Within PET-OMat-S (machine-learned potential), RbKCu2C4 (rubidium potassium copper carbide) in Pmmm ((2+2) SL) is found to have a bulk modulus of 31 GPa.

Within SOGGA, IrGe (iridium germanide) in P63/mmc is found to have a bulk modulus of 217 GPa.

InGaP2 (indium gallium phosphide) in P3m1 ((2+2) SL) was studied in r²SCAN, where its bulk modulus equals 75 GPa.

Within SevenNet-0 (machine-learned potential), Ca4LaLuGe2N2 in P4/mmm ((1+1) SL) is found to have a bulk modulus of 67 GPa.

Within SevenNet-0 (machine-learned potential), SrNiRuSi2 in I-4m2 is found to have a bulk modulus of 83 GPa.

Within PET-OMat-S (machine-learned potential), Co4PdPtNi6 in P3m1 (1 + 1 superlattice) is found to have a bulk modulus of 190 GPa.

Within PET-OMat-S (machine-learned potential), BeMgCdSSe2 in Pmn21 ((2+2) SL) is found to have a bulk modulus of 56 GPa.

intermetallic MoNi3Pd4 in P-4m2 was studied in PET-OMat-S (machine-learned potential), where its bulk modulus equals 187 GPa.

La2AuZnSiGe in P-6m2 ((1+1) SL) was studied in PET-MAD-S 1.6 (machine-learned potential), where its bulk modulus equals 71 GPa.

In the lab, TiSi2 (Fddd) shows a bulk modulus of 148.9 GPa (single crystal, Hill average of Nakamura's measured elastic constants). Within PET-OMat-S (machine-learned potential), C54 titanium disilicide is found to have a bulk modulus of 134 GPa.

1T-hafnium ditelluride in P-3m1 was studied in r2SCAN+D3(BJ), where its bulk modulus equals 26 GPa.

Within r²SCAN, YBiO3 in P-3m1 (2 + 2 superlattice) is found to have a bulk modulus of 141 GPa.